Calculated properties

Within rSCAN, RbCl (Pm-3m) is found to have a calculated direct band gap of 5.850 eV. Experiment gives RbCl (Fm-3m) a band gap of 8.29 eV.
Cs2Se (Fdd2) was studied in PBEsol, where its calculated direct band gap equals 2.212 eV.
Sn3SiO8 (P2/m) was studied in mBJ, where its calculated direct band gap equals 2.930 eV.
Within PBE+D3(BJ), Al2Se2ClBr (Pmm2) is found to have a calculated direct band gap of 1.457 eV.
Within PBEsol, γ-AlH3 is found to have a calculated direct band gap of 3.165 eV. Experiment gives AlH3 (R-3c) an optical gap of 3.72 eV (powder, UV-vis diffuse reflectance absorption edge).
Within rev-vdW-DF2, paraelectric LiNbO3 (-1.5% (0001) biaxial strain) is found to have a calculated direct band gap of 2.622 eV. In experiments on unstrained LiNbO3 (R3c), the smallest direct gap is 3.9 eV (single crystal, 298 K, direct transition).
ScAl2N3 (P63mc) (sheared by +1.12% between the [1-100] and [11-20] axes) was studied in HSEsol, where its calculated direct band gap equals 4.491 eV.
Within LAK, Sc2Al3BN6 (P3m1) is found to have a calculated direct band gap of 2.982 eV.
Cd2Zn3Se2Te3 (R3m) was studied in HSE06, where its calculated direct band gap equals 1.033 eV.
Within r2SCAN+rVV10, GeSi3 (R3m) (+3% (0001) biaxial strain) is found to have a calculated direct band gap of 0.712 eV.
Within HSE06@PBE, PbClI (F-43m) is found to have a calculated direct band gap of 3.620 eV.
Cd2SeTe (R3m) (+1% (0001) biaxial strain) was studied in PBE0@PBE, where its calculated direct band gap equals 1.603 eV.
ZrSiO4 (I41/amd) was studied in rev-vdW-DF2, where its calculated direct band gap equals 4.649 eV.
ZrS2 (P-3m1) was studied in HSE06, where its calculated direct band gap equals 2.287 eV.
Within HSE06@PBE, GeSiO4 (Cmmm) (+0.5% (100) biaxial strain) is found to have a calculated direct band gap of 4.482 eV.
Within AM05, MgLaScO4 (I4mm) is found to have a calculated direct band gap of 2.873 eV.
W5S6Se4 (Cm) (-0.8% (001) biaxial strain) was studied in HSE06@PBE, where its calculated direct band gap equals 1.882 eV.
wurtzite CdSe (P63mc) was studied in GW (G0W0 from PBE), where its calculated direct band gap equals 1.132 eV. Measurements on it find a band gap of 1.74 eV (α, 298 K).
Mo2STe3 (P3m1) (+1% (0001) biaxial strain) was studied in HSE06, where its calculated direct band gap equals 0.868 eV.
Mg2CdZn3O6 (Pmmm) (-1.6% (001) biaxial strain) was studied in r²SCAN, where its calculated direct band gap equals 2.033 eV.
Within r²SCAN, SnSiO4 (Cmmm) is found to have a calculated direct band gap of 2.535 eV.
Within PBEsol, a two-dimensional crystal of BiSbSe3 is found to have a calculated direct band gap of 1.022 eV.
Within optB88-vdW, CdGaS2Cl (P2/m) is found to have a calculated direct band gap of 0.750 eV.
CuAlTi2O6 (R3) was studied in r²SCAN, where its calculated direct band gap equals 1.123 eV.